When Ag1 Al1 Co1 (I4mm, tetragonal) is calculated with HSE06, the DOS near EF (about ±0.2 eV) is 0.289 states/eV per atom and the average Fermi velocity is 7.407 10⁵ m/s. We ran HSEsol+SOC on a (1 0 1)-oriented Nb5 Ta4 Ti1 surface (P4/mmm, tetragonal) (film 9.6 angstroms in thickness) (remark: doubtful) and found that its DOS near EF (about ±0.2 eV) is 0.871 states/eV per atom. When a (1 1 0)-oriented Co1 Rh1 surface (P4mm, tetragonal) (film 3.7 angstroms in thickness) is calculated with HSE06, the DOS near EF (about ±0.2 eV) is 0.297 states/eV per atom, the spin polarization ratio near the Fermi energy is -6.36 % and the largest atomic spin magnetic moment is 2.429 Bohr magnetons. We ran optPBE-vdW on a (0 1 0)-oriented Sb1 Sc1 Te1 surface (Pnma, orthorhombic) (film 4.0 angstroms in thickness) and found that its DOS near EF (about ±0.2 eV) is 1.057 states/eV per atom. When a (10-10)-oriented Ta2 Zr1 surface (P6₃/mmc, hexagonal) (film 9.6 angstroms in thickness) is calculated with HISS, the DOS near EF (about ±0.2 eV) is 0.969 states/eV per atom. We ran PBEsol on a (1 0 1)-oriented Fe5 Ga1 Ti4 surface (P4/mmm, tetragonal) (film 8.6 angstroms in thickness) and found that its DOS near EF (about ±0.2 eV) is 0.640 states/eV per atom, its spin polarization ratio near the Fermi energy is -14.02 % and its largest atomic spin magnetic moment is 2.605 Bohr magnetons. When As1 La1 N1 Zn1 (P6₃mc, hexagonal) is calculated with LDA, the DOS near EF (about ±0.2 eV) is 0.902 states/eV per atom. Experiment gives Ge1 Nd1 Ti1 (P4/nmm) an ordered moment of 2.6 μB (for Nd, 2 K, neutron powder diffraction). When Ge1 Nd1 Ti1 (P4/nmm, tetragonal) is calculated with HISS, the DOS near EF (about ±0.2 eV) is 0.660 states/eV per atom, the spin polarization ratio near the Fermi energy is 78.98 % and the largest atomic spin magnetic moment is 3.656 Bohr magnetons. When a (0 1 0)-oriented Al1 Co2 Zr2 surface (Immm, orthorhombic) (film 7.8 angstroms in thickness) is calculated with HISS, the DOS near EF (about ±0.2 eV) is 0.509 states/eV per atom. We ran optB88-vdW on a (11-20)-oriented film of As1 C2 Ge1 Zr4 (thickness ≈ 8 Å, Hf substituted for the outermost Zr) and found that its DOS near EF (about ±0.2 eV) is 0.415 states/eV per atom. When a (1 0 0)-oriented Co1 Rh2 Se6 surface (C2/m, monoclinic) (film 9.1 angstroms in thickness) is calculated with HSE06, the DOS near EF (about ±0.2 eV) is 0.536 states/eV per atom. We ran PBEsol on Cr1 Rh2 (Cmcm, orthorhombic) and found that its DOS near EF (about ±0.2 eV) is 0.879 states/eV per atom.